formula	space group	system	functional	remark	volume [Å³ per atom]	lab value
tetragonal InGa2AlSb4	#82	-	SCAN	-	29.9	-
trigonal Nb3Co8Pt	#156	at 6 GPa	PET-OMat-S (machine-learned potential)	-	12.2	-
orthorhombic CsRb3Rh2Sb4	#38	-	PBEsol	-	34.3	-
tetragonal K2SCl4Br2	#139	-	HSE06	-	28.3	-
monoclinic Ir2NiCu2Al5	#8	-	r²SCAN	-	14.2	-
tetragonal NiCuAl2	#123	+1% biaxial strain in the (001) plane	r²SCAN	-	12.4	-
monoclinic ZnV2Se4	#12	+1% biaxial strain in the (001) plane	PET-OMAD-S (machine-learned potential)	-	18.1	-
hexagonal InBi	#194	-	PET-MAD-S 1.6 (machine-learned potential)	-	31.3	InBi (P4/nmm): volume 29.88 Å³/atom (diffraction)
orthorhombic CrAs2	#34	at 2.5 GPa	MACE-MPA-0+D3(BJ) (machine-learned potential)	doubtful: it relaxed to a cell whose proportions differ from the given one's by over 8%	15.9	-
AuSnBi	R-3m	-	LDA	doubtful: it relaxed to a cell whose proportions differ from the given one's by over 8%	26.1	-
cubic SrVO3	-	-	HSE06	-	11.0	volume 11.32 Å³/atom (diffraction)
tetragonal HfPt8	#139	-	MACE-MPA-0 (machine-learned potential)	-	16.0	-